Simulation summary

| Compound | Space group | System | expt. | Functional | Remark | Cell volume per atom [Å³ per atom] |
|---|---|---|---|---|---|---|
| ordered TaW0.8Mo0.2 | P4/mmm | - | - | GGA-PBEsol | - | 16.5 |
| rock-salt zinc oxide | - | - | ZnO (P63mc): volume = 11.90 Å³/atom (293 K, diffraction) | PET-MAD-S 1.6 (machine-learned potential) | - | 9.7 |
| Hf2Zr2CN3 | P3m1 | at 4.5 GPa | - | PET-OMat-S (machine-learned potential) | - | 11.9 |
| Cu2CoSiSe4 | Pmn21 | - | - | MACE-MPA-0 (machine-learned potential) | not the ground state | 21.2 |